Simulation summary

- Al3 As4 B3 Sb2 (space group P3m1, trigonal): SevenNet-l3i5+D3(BJ) (machine-learned potential) (remark: without LO-TO splitting) highest zone-center phonon frequency 709 cm⁻¹
- Cu3 Mg2 Nb1 (space group P4/mmm, tetragonal): MACE-MPA-0 (machine-learned potential) (remark: without LO-TO splitting) highest zone-center phonon frequency 237 cm⁻¹
- Ni1 Pt1 (space group Pm-3m, cubic): HSE06 (remark: without LO-TO splitting) highest zone-center phonon frequency 226 cm⁻¹
- CaMgSe2 (space group R-3m): PBEsol (remark: without LO-TO splitting) highest zone-center phonon frequency 286 cm⁻¹
- hexagonal diamond elemental silicon (space group P63/mmc, hexagonal), +2% biaxial strain in the (11-20) plane: spline MEAM (force field) (remark: without LO-TO splitting) highest zone-center phonon frequency 490 cm⁻¹ [experimental value: unstrained Si (4-layer polytype, P63/mmc): highest zone-centre phonon = 516 cm⁻¹ (powder, Raman at room temperature)]
- Hg1 In4 S1 Sb4 (space group R3m, rhombohedral): PET-OMat-S (machine-learned potential) (remark: without LO-TO splitting) highest zone-center phonon frequency 275 cm⁻¹
- Se1 Ti2 (space group P63/mmc, hexagonal): LDA (remark: without LO-TO splitting) highest zone-center phonon frequency 342 cm⁻¹
- BaLa3Pd (space group Pm-3m): LDA (remark: without LO-TO splitting) highest zone-center phonon frequency 150 cm⁻¹
- Ir1 Pt1 Sn4 (space group P4/mmm, tetragonal), -0.8% biaxial strain in the (001) plane: r2SCAN (remark: without LO-TO splitting) highest zone-center phonon frequency 185 cm⁻¹
- hexagonal cadmium monosulfide, +2.25% shear strain between [0001] and [1-100]: PET-OMat-S+D3(BJ) (machine-learned potential) (remark: without LO-TO splitting) highest zone-center phonon frequency 297 cm⁻¹ [experimental value: CdS (F-43m): highest zone-centre phonon = 246 cm⁻¹ (film, 4.1 nm, 100 K, in situ resonant Raman)]
- Co1 Ni1 O2 (space group R-3m, rhombohedral), +2.4% biaxial strain in the (0001) plane: PBEsol (remark: without LO-TO splitting) highest zone-center phonon frequency 724 cm⁻¹
- monoclinic Y2O3 (space group C2/m), +1.5% uniaxial strain along [100]: r2SCAN (remark: without LO-TO splitting) highest zone-center phonon frequency 608 cm⁻¹ [experimental value: unstrained Y2O3 (Ia-3): highest zone-centre phonon = 592 cm⁻¹ (powder, Raman)]
- Au1 Mg3 Pt2 (space group P4/mmm, tetragonal): r2SCAN (remark: without LO-TO splitting) highest zone-center phonon frequency 317 cm⁻¹
- Mo1 N1 Nb1 (space group Pmn21, orthorhombic): PET-OMAD-S (machine-learned potential) (remark: without LO-TO splitting) highest zone-center phonon frequency 599 cm⁻¹
- Hf4SnPN2 (space group P-6m2): MACE-MPA-0 (machine-learned potential) (remark: without LO-TO splitting) highest zone-center phonon frequency 319 cm⁻¹
- Al4 Co1 Pt1 Rh2 (space group R-3m, rhombohedral): PET-OMat-S (machine-learned potential) (remark: without LO-TO splitting) highest zone-center phonon frequency 331 cm⁻¹